Calculated properties

## PdNi2InSb [P3m1], at 2.5 GPa
mBEEF results
volume: 15.8 Å³/atom

## dipotassium hexafluorotitanate [Fm3̄m, cubic]
GGA-PBEsol results
volume: 15.7 Å³/atom
measured: K2TiF6 (P-3m1): volume = 14.63 Å³/atom (diffraction)

## ScRuCo₂C [P4/mmm, tetragonal], (001)-plane biaxial strain: -2%
optB88-vdW results
volume: 11.6 Å³/atom

## Sr₂AuAs [R3̄m, rhombohedral]
MACE-MPA-0 (machine-learned potential) results
volume: 32.8 Å³/atom